Ruddlesden–Popper Sr4Ti3O10 | r2SCAN meta-GGA | calculated density: 5.06 g/cm³ | energy relative to the most stable decomposition products: -1 meV per atom | E_coh: 6.32 eV/atom
ordered Mg0.25Cd0.5Zn0.25Se [I-42m], temperature: 600, bands: hse06, carriers: electrons, doping: 19 | r²SCAN's bands fitted to HSE06's (with spin-orbit coupling) | band gap used in the calculation (HSE06 with spin-orbit coupling): 2.07 eV
GdCo12B6 [R-3m] | r²SCAN+DMFT at 600 K with a fixed double counting | DMFT-calculated visible light transmission (VLT) through a 10 nm metal layer: 25 % | PM-phase bandgap Eg in the DMFT calculation of optical spectra: 0.0 eV | ratio of DMFT to DFT optical spectral weight up to 0.5 eV: 88 % | α(5000 nm) from DMFT: 31.5 per μm | reflectance at a wavelength of 5000 nm from dynamical mean-field theory: 87 % | solar-weighted absorptance of a smooth, flat surface from dynamical mean-field theory: 39.3 %
PdCu4 [P42/m] | r2SCAN meta-GGA | formation energy from the elements: -0.07 eV/atom
LiGe2N3 [Cmc21] | HSE06 hybrid DFT | computed direct gap Eg^dir: 4.43 eV | calculated density: 4.87 g/cm³ | energy relative to the most stable decomposition products: -114 meV per atom; vs expt.: band gap 3.9 eV (powder, diffuse reflectance)
KAg2AsO4 [I-42m], gap: HSE06, wavelength: 589, thickness: 500 | r²SCAN with independent particles and HSE06's gap | polarization anisotropy of the absorption onset: 0.37 eV | α(589 nm): 0.00 per μm | theoretical maximum solar cell efficiency for a film 500 nm thick: 3.5 % | high-frequency dielectric constant ε∞ in the independent-particle approximation: 3.51
rubidium ditungstate [P21/c] | strained cells' stresses (r²SCAN+U) | input longitudinal modulus for the AMSET calculation: 101 GPa
strontium thiogallate [Cccm] | first-order quasi-harmonic phonons in HSE06 (with r²SCAN's k-mesh correction) | mean atomic volume at 300 K from the HSE06 hybrid functional with lattice vibrations included: 24.37 Å³ per atom | fraction of the positive contribution to thermal expansion canceled by modes with negative Grüneisen parameters at 300 K (HSE06): 0.00 %
ScNiCu2 [R-3m] | r2SCAN meta-GGA | V/N: 13.7 Å³ per atom
LiGeSbTe3 [P3m1] | AMSET without the carriers' screening of phonons (r²SCAN's bands fitted to HSE06's, with spin-orbit coupling) | μe (AMSET, 600 K): 42 cm² V⁻¹ s⁻¹ | peak n-type thermoelectric power factor S²σ at 600 K from AMSET: 8.8 μW/(cm K²) | Seebeck coefficient calculated with AMSET at 600 K and an electron concentration of 10¹⁹ cm⁻³: -302 μV K⁻¹ | maximum figure of merit zT under electron doping at 600 K using an assumed lattice thermal conductivity: 0.43 | AMSET-calculated n-type mobility at 600 K along the axis with the second-highest mobility: 62 cm² V⁻¹ s⁻¹ | intrinsic electron–polar-phonon scattering rate at 600 K: 91.6 per ps
MgV2O5 [Cmcm] | r²SCAN+U+rVV10 | largest atom-resolved magnetic moment: 0.70 μB | saturation magnetic polarisation Js: 0.00 T | energy of the lowest non-ferromagnetic order relative to the ferromagnetic state: -3 meV per magnetic atom
ordered Mg0.8Zn0.2O [C2/m] | r2SCAN meta-GGA | a-axis lattice thermal conductivity at 300 K (r2SCAN, phonon BTE): 15.57 W/(m K) | κL along b at 300 K (r2SCAN, phonon BTE): 20.38 W/(m K) | c-axis lattice thermal conductivity at 300 K from the Boltzmann transport equation with r2SCAN: 13.90 W/(m K) | phonon MFP at 50% of cumulative κL at 300 K from the Boltzmann transport equation with r2SCAN: 49.8 nm | direction-averaged phonon thermal conductivity of the isotopically pure crystal at 300 K from the Boltzmann transport equation with r2SCAN: 16.55 W/(m K) | relative weight of four-phonon processes in the scattering of heat-conducting phonons at 300 K (r2SCAN Boltzmann transport): 9.6 %
Mg3FeSi2O8 [Pmc21] | r²SCAN+U, with HSE06's ε∞ | ε(0): 7.3
MgZn4Te5 [P3m1], (11-20) surface | r²SCAN+rVV10 | IP: 5.58 eV
CsUNbO6 [P21/c] | r2SCAN meta-GGA | a-axis lattice thermal conductivity at 300 K (r2SCAN, phonon BTE): 0.41 W/(m K) | κL along b at 300 K (r2SCAN, phonon BTE): 0.94 W/(m K) | c-axis lattice thermal conductivity at 300 K from the Boltzmann transport equation with r2SCAN: 1.04 W/(m K) | phonon MFP at 50% of cumulative κL at 300 K from the Boltzmann transport equation with r2SCAN: 3.9 nm | direction-averaged phonon thermal conductivity of the isotopically pure crystal at 300 K from the Boltzmann transport equation with r2SCAN: 0.78 W/(m K) | relative weight of four-phonon processes in the scattering of heat-conducting phonons at 300 K (r2SCAN Boltzmann transport): 21.0 %
CaZrAs2 [R-3m] | r²SCAN+rVV10 | bulk modulus B: 79 GPa